DFT results

K2BaMo2O8 (space group No. 166) | G0W0+BSE | binding energy of the lowest direct exciton 2.698 eV | energy of the lowest bright exciton 4.569 eV | refractive index at 589 nm with excitons 1.772
NbRuN2 (space group No. 26) | GGA-PBEsol | lowest optical phonon at the zone centre (negative if imaginary) 91.03 cm⁻¹ | electron-phonon coupling constant λ 0.706 | electrons' mean free path at 300 K 3.308 nm
Ga3AlBAs5 (space group No. 160) | PET-MAD-S 1.6 (machine-learned potential) | volume 20.9 Å³/atom
ZrRuTe (space group No. 216), uniaxial strain ε = +0.8% along [111] | HSE | computed band gap 1.86 eV
Pb3SeTe2 (space group No. 71), at the lattice parameters of Ba3SeTe2 | r²SCAN | computed smallest direct gap 1.199 eV
ordered Zn0.5Cd0.5Ga2O4 (space group No. 12) | GFN1-xTB (tight binding) | volume 11.5 Å³/atom
ordered Zn0.8Hg0.2Te (space group No. 160) | r2SCAN+D3(BJ)-ATM (remark: doubtful: it includes the strain energy of another functional's geometry) | formation energy -0.45 eV/atom
Zn6S3Se2Te (space group No. 156) | HSE | lowest optical phonon at the zone centre (negative if imaginary) 32.75 cm⁻¹
TiMoHfC3 (space group No. 156) | sX-LDA | density of states within about 0.4 eV of the Fermi level 0.301 states/eV per atom
Mg2CdZnO4 (space group R-3m), at 15 GPa | LDA (VWN) | computed smallest direct gap 2.148 eV
ordered Mg0.2Hg0.8S0.2Te0.8 (space group No. 44) | N12 | computed band gap 0.00 eV
BaNiSn2Ge (space group I4mm), on the lattice of SrNiSn2Ge | HISS | density of states within about 0.2 eV of the Fermi level 0.276 states/eV per atom
Cs2KMoI6 (space group No. 225) | AM05 | magnetic moment 0.30 μB/atom
Ti2RuNiAl2 (space group No. 187) | GGA-PBEsol | volume 14.1 Å³/atom
TiSn2S3Se3 (space group P3m1) | HSE06+D3(BJ) | electron effective mass 0.68 m_e
Mg2ZrN2 (space group P-3m1) | GGA-PBEsol | elastic constant C33 208.5 GPa | elastic constant C44 19.98 GPa | Drude plasma energy (mean over directions) 3.976 eV | Drude plasma energy (in the basal plane) 4.628 eV | Drude plasma energy (along c) 2.140 eV | resistivity times mean free path, ρλ (mean over directions) 19.37 10⁻¹⁶ Ω m²
CsMgAuSe2 (space group No. 67) | TASK (remark: doubtful) | hole mass (harmonic mean over directions) 0.631 m_e
AuCd (space group No. 166), at the lattice parameters of AuAg | GGA-PBEsol | computed band gap 0.00 eV
Zr2TiSiO8 (space group No. 44) | r²SCAN | computed band gap 2.77 eV
SnBi4Se7 (space group No. 164) | TASK | hole mass (harmonic mean over directions) 0.424 m_e
W2B (space group I4/mcm), +3% uniaxial strain along [100] | PET-OMAD-S (machine-learned potential) | volume 12.3 Å³/atom [experimental value: unstrained W2B (I4/mcm): volume 12.26 Å³/atom (diffraction)]
alpha-Mg2C3 | DFT-LDA | static dielectric constant 10.5
AlGa3N2PAs (space group No. 8) | GGA-PBEsol | highest zone-centre vibration of the computed cell 553.9 cm⁻¹ | energy of mixing from Ga4N2PAs and Al4N2PAs in the I-42m structure -2.184 meV/atom
Se (space group No. 152), [11-20], [0001] shear strain component = +0.75% | vdW-DF2 | computed band gap 0.63 eV [experimental value: unstrained Se (P3121): band gap 1.8 eV (0 K)]
Ga2InN2As (space group No. 156) | DFT-LDA | formation energy -0.20 eV/atom
InGaO3 (space group No. 36), uniaxial strain ε = +1.5% along [100] | HSE06+D3(BJ) (remark: without LO-TO splitting) | highest zone-center phonon 734 cm-1
NiCuP2 (space group P-3m1) | GGA-PBEsol | density of states within about 0.2 eV of the Fermi level 0.338 states/eV per atom | mean Fermi velocity 6.665 10⁵ m/s | shear modulus (Hill average) 43.83 GPa | Young's modulus (Hill average) 119.9 GPa | elastic constant C11 221.6 GPa | elastic constant C12 155.9 GPa
PbTe2 (space group No. 140), [110], [001] shear strain component = +2.25% | DFT-LDA | density of states within about 0.2 eV of the Fermi level 0.145 states/eV per atom | energy relative to the unstrained cell 1.001 meV/atom | shear stress 0.479 GPa
CsLiHgTe2 (space group No. 67) | rev-vdW-DF2 | volume 36.4 Å³/atom
Ga2TaAsO8 (space group No. 65), -3.6% biaxial strain parallel to (010) | PET-MAD-S 1.6+D3(BJ) (machine-learned potential) | energy relative to the unstrained cell 57.74 meV/atom | mean in-plane stress, positive in tension -27.50 GPa
ScCu4In (space group No. 216), uniaxial strain ε = +1.6% along [001] | OFR2 | volume 14.3 Å³/atom
RuCu2Ag (space group No. 216) | TM | volume 13.6 Å³/atom